Computed values

[MS2] CuBaSeF (P4/nmm, No. 129): a = 4.196 Å, lattice parameter c = 9.123 Å [measured: a = 4.239, c = 9.122 Å]